Calculations on calcium iodide (space group Pnma, no. 62) with HSE06 hybrid DFT yield a volume per atom of 43.5 Å3/atom.
Calculations on C8H6N2O2Se4 (space group P-1, no. 2) (ε_biax = +1.6% in the (100) plane) with r²SCAN+D3(BJ) yield a volume per atom of 13.3 Å3/atom.
With MACE-MPA-0 (machine-learned potential), we obtain for Sn3Ga (space group Pm-3m, no. 221) a volume per atom of 25.6 Å3/atom.
In the lab, unstrained Li2Si3O7 (Pbcm) shows a volume of 11.95 Å³/atom (298 K, diffraction). With PET-OMat-S (machine-learned potential), we obtain for lithium trisilicate (space group Pbcm, no. 57) ([100] axis strained uniaxially by +1.6%) a volume per atom of 12.4 Å3/atom.
When Ge (Fd-3m) is measured, the volume is 22.63 Å³/atom (298 K, diffraction). With GFN1-xTB (tight binding), we obtain for hexagonal-diamond germanium (space group P6_3/mmc, no. 194) a volume per atom of 24.4 Å3/atom.
Calculations on Ca2V3O8 (space group C2/m) (+0.75% biaxial strain in the (001) plane) with DFT (PBEsol) yield a volume per atom of 11.7 Å3/atom.
With r2SCAN meta-GGA, we obtain for Ge3SeTe2 (space group Pmmn, no. 59) a volume per atom of 25.8 Å3/atom.
With r2SCAN meta-GGA, we obtain for Cd4ZnSTeSe3 (space group C2, no. 5) ([010] axis strained uniaxially by +0.8%) a volume per atom of 28.1 Å3/atom.
With OFR2, we obtain for AgNCO (space group R3m) a volume per atom of 14.6 Å3/atom.
With N12, we obtain for Ga4SbAs3 (space group Cm, no. 8) a volume per atom of 24.0 Å3/atom.
Calculations on CaLiP (space group P6_3/mmc, no. 194) with DFT (PBEsol) yield a volume per atom of 18.7 Å3/atom.
With DFT (PBEsol), we obtain for PtCo2CuRuAl5 (space group Cm) (+1.5% uniaxial strain along [010]) a volume per atom of 13.9 Å3/atom.
With r2SCAN meta-GGA, we obtain for Ti3NbB4 (space group R-3m, no. 166) a volume per atom of 11.8 Å3/atom.
With MACE-MPA-0 (machine-learned potential), we obtain for LaTaN2O (space group P3221) a volume per atom of 13.4 Å3/atom.
Calculations on TiNiAl6 (space group C2/m, no. 12) (50% unlike-species pairs, C2/m ordering) with DFT (PBEsol) yield a volume per atom of 14.8 Å3/atom.
With r2SCAN meta-GGA, we obtain for K2LiAg3V2O8 (space group P-4, no. 81) (ε_biax = +1% in the (001) plane) a volume per atom of 14.6 Å3/atom.
Experiment gives TaAl3 (I4/mmm) a volume of 15.75 Å³/atom (293 K, diffraction). With EAM (force field), we obtain for D022 TaAl3 (space group I4/mmm) a volume per atom of 16.8 Å3/atom.
With DFT (PBEsol), we obtain for Li2HgGeTe2S2 (space group C2, no. 5) a volume per atom of 25.5 Å3/atom.
As measured, PbO (Pbcm) has a volume of 19.22 Å³/atom (diffraction). Calculations on massicot (lead monoxide) with r²SCAN+rVV10 yield a volume per atom of 19.2 Å3/atom.
Calculations on YAg5 (space group C2/m) with HISS+SOC yield a volume per atom of 19.6 Å3/atom.
With HSE06 hybrid DFT, we obtain for Hg3Zn3S4Se2 (space group P3m1, no. 156) ([11-20] axis strained uniaxially by -0.75%) a volume per atom of 23.9 Å3/atom.
Calculations on Ir2Ni (space group Pnma) with DFT (PBEsol) yield a volume per atom of 13.0 Å3/atom.
With DFT (PBEsol), we obtain for ZrSiC2 (space group P63mc) a volume per atom of 13.1 Å3/atom.
In the lab, unstrained Ca3WO6 (P21/c) shows a volume of 12.91 Å³/atom (diffraction). Calculations on tricalcium tungstate (space group P2_1/c, no. 14) (ε_biax = +1.5% in the (100) plane) with SevenNet-0 (machine-learned potential) yield a volume per atom of 13.6 Å3/atom.
Calculations on V5Ni (space group P6_3/mmc, no. 194) with DFT (PBEsol) yield a volume per atom of 12.8 Å3/atom.
Calculations on In2AlGa2P4As (space group Cm, no. 8) ([100] axis strained uniaxially by -2.4%) with r2SCAN meta-GGA yield a volume per atom of 22.5 Å3/atom.
Calculations on Ca4AgSnN2 (space group Amm2) (-1.2% uniaxial strain along [001]) with PET-OMAD-S (machine-learned potential) yield a volume per atom of 20.4 Å3/atom.
With DFT-LDA, we obtain for Hf2Co2Ag (space group P4/mbm, no. 127) a volume per atom of 15.0 Å3/atom.
Calculations on Sc2Si4O11 (space group P-1) with HSE06+D3 yield a volume per atom of 14.5 Å3/atom.
Calculations on Gd2Ni7AlP3 (space group I-4m2, no. 119) with PBE+U yield a volume per atom of 14.0 Å3/atom.
With TM, we obtain for CaLi2Ga (space group Fm-3m, no. 225) a volume per atom of 19.1 Å3/atom.
Calculations on In2WO6 (space group I-42m, no. 121) with LAK yield a volume per atom of 13.3 Å3/atom.